Within EV93, Be2HgZnSe4 (Cm) (+1.8% shear strain between [100] and [010]) is found to have a calculated E_gap of 1.64 eV.
Within BLYP, tetragonal ordered Mg0.5Hg0.5F2 (P4/mmm, No. 123) is found to have a min. optical phonon freq. at Γ (imag. as negative) of 52.07 1/cm.
beta-molybdenum digermanide (ε_[100] = -2.4%, uniaxial) was studied in DFT-PBEsol (remark: without LO-TO splitting), where its highest optical phonon frequency at Γ equals 264 1/cm.
Ba2Ga3Sn (Pmm2) was studied in N12, where its average volume per atom equals 29.4 A^3/atom.
tetragonal MgPtAl5 (P4/mmm, No. 123) was studied in DFT-PBEsol (remark: without LO-TO splitting), where its highest optical phonon frequency at Γ equals 328 1/cm.
Within DFT-PBEsol, Na6AsPS8 (Pm) is found to have an average high-frequency dielectric constant of 3.473 and a directionally averaged long-wavelength refractive index of 1.864.
When unstrained CdTe (F-43m) is measured, the highest zone-centre phonon is 141 cm⁻¹ (Raman scattering). wurtzite CdTe (P63mc) (+3% biaxial strain in the (11-20) plane, other dimensions held) was studied in DFT-PBEsol (remark: without LO-TO splitting), where its highest optical phonon frequency at Γ equals 129 1/cm.
Within DFT-r2SCAN, rhombohedral ordered Mg0.4Cd0.6S (R3m, No. 160) (P = 2 GPa) is found to have an average volume per atom of 23.5 A^3/atom.
Within vdW-DF2, cubic PdCuGa2 (Fm-3m, No. 225) (remark: without LO-TO splitting) is found to have a highest optical phonon frequency at Γ of 115 1/cm.
Within PET-OMat-S (machine-learned potential), hexagonal Na2AgInSe2 (P-6m2, No. 187) is found to have a min. optical phonon freq. at Γ (imag. as negative) of -41.24 1/cm.
In experiments on CoNi (Fm-3m), the ordered moment is 1.8 μB (for Co, neutron diffraction). rhombohedral CoNi (R-3m, No. 166) was studied in r2SCAN+rVV10, where its DOS near EF (about ±0.2 eV) equals 1.004 states/eV per atom, its Fermi velocity averaged over the Fermi surface equals 3.833 10⁵ m/s, its spin polarization P close to the Fermi level equals -73.28 % and its maximum atom-resolved spin moment equals 1.921 μ_B.
Within r2SCAN+D3(BJ), tetragonal ordered ScOBr0.5I0.5 (P4mm, No. 99) is found to have an effective mass of electrons of 3.25 m₀.